rhombohedral LiTiPb2O6 (R3, No. 146); SevenNet-0 (machine-learned potential); lowest Γ-point phonon frequency excluding acoustic modes (imaginary reported as negative) 88.05 cm-1
tetragonal Pt5Li (P4/mmm, No. 123), on the lattice of Pt5Cu; HSE06; C33 123.5 GPa; C44 64.21 GPa; ν_VRH 0.326; vL (polycrystal) 3.315 km/s; transverse sound velocity vt of the polycrystalline aggregate 1.683 km/s; θD^el 229.7 K
trigonal Mg5ZnSe3Te3 (P3m1, No. 156), +1.5% biaxial strain in the (11-20) plane, other dimensions held; PBEsol; electron band mass 0.16 mₑ
LiOsAs2O6 (R3); PBEsol; magnetization M 0.30 Bohr magnetons per atom
cubic La3CdO4 (Pm-3m, No. 221); LDA (VWN); calculated energy gap 0.00 eV
TaGe2 (P6222); PBEsol; volume per atom 15.8 Å3/atom [lab value: volume = 15.79 Å³/atom (diffraction)]
tetragonal V2CrIr9 (P4/mmm, No. 123); PBEsol (remark: doubtful: two programs disagree under PBEsol); magnetization M 0.10 Bohr magnetons per atom
orthorhombic ordered TaSi0.5Ge0.5 (Pmmm, No. 47); r2SCAN; density of states within about 0.2 eV of the Fermi energy 0.397 states/eV per atom; average vF 8.520 10⁵ m/s
orthorhombic Hg3PbS2Se2 (Cmm2, No. 35); PBEsol; ΔEf -0.22 eV/atom
orthorhombic Hf2ZrN (Cmmm, No. 65); HSE12s; incompressibility 148 GPa
monoclinic V2Co3Pt (C2, No. 5); PBEsol; volume per atom 11.8 Å3/atom
trigonal Co3Pd2Ge3 (P3m1, No. 156); HSE06 (remark: doubtful: it includes the strain energy of another functional's geometry); ΔEf 0.00 eV/atom
tetragonal K2HgSiSe4 (I-42m, No. 121), on the lattice of K2HgGeSe4; MACE-MPA-0+D3(BJ) (machine-learned potential); G_VRH 10.45 GPa; Young's modulus E in the Hill approximation 27.58 GPa; C11 40.58 GPa; C12 17.00 GPa; C13 9.81 GPa; C33 80.94 GPa
tetragonal LaPtAuPb2 (P4/nmm, No. 129); PET-MAD-S 1.6 (machine-learned potential) (remark: without LO-TO splitting); ω_max(Γ) 162 cm-1
orthorhombic NbV2Si6 (C222, No. 21), on the lattice of NbV2Ge6; r2SCAN; density of states within about 0.2 eV of the Fermi energy 0.491 states/eV per atom
trigonal B5AlP5As (P3m1, No. 156), +1.5% uniaxial strain along [11-20]; PBEsol; density of states within about 0.4 eV of the Fermi energy 0.113 states/eV per atom; ΔE vs. the undeformed cell 1.847 meV/atom; uniaxial tensile stress (negative in compression) 3.360 GPa
Au5In2Sn2 (P-3m1), at 1 GPa; PBEsol (remark: doubtful); density of states within about 0.2 eV of the Fermi energy 0.329 states/eV per atom
BiTlF6 (R-3); r2SCAN; electron band mass 0.70 mₑ
monoclinic C10H18 (P2_1/c, No. 14), at 1.5 GPa; HSE06+D3; volume per atom 6.7 Å3/atom [lab value: C10H18 (P21/c) at ambient pressure: volume = 7.68 Å³/atom (100 K, diffraction)]
tetragonal ZnAl2GeN4 (I-42m, No. 121); PET-MAD-S 1.6 (machine-learned potential); G_VRH 119.7 GPa; Young's modulus E in the Hill approximation 297.7 GPa; C11 286.8 GPa; C12 144.7 GPa; C13 149.5 GPa; C33 283.6 GPa
PuAl3 (Pm-3m), +4.5% biaxial strain in the (001) plane; PBEsol; theoretical density 6.834 g/cm3; mean NN distance 3.001 Å; shortest bond length from Al to its first coordination sphere 3.001 Å; d_max from Al to its first coordination shell 3.109 Å; strain perpendicular to the (001) plane -2.917 % [lab value: unstrained PuAl3 (cubic, Pm-3m): density = 6.862 g/cm³ (form stable above 1483 K, X-ray density)]
monoclinic Na2LaYSe4 (P2/m, No. 10); r2SCAN0; calculated energy gap 3.73 eV
tetragonal In3P2Sb (I4/mmm, No. 139), at 2 GPa; r2SCAN-L; density of states within about 0.2 eV of the Fermi energy 0.514 states/eV per atom
monoclinic C8H4P2 (P2_1/c, No. 14); HSE06+D3; theoretical density 1.272 g/cm3; mean NN distance 1.241 Å; lattice constant a 4.439 Å; b lattice parameter 7.840 Å; c 12.51 Å; conventional unit-cell parameter β 103.7 deg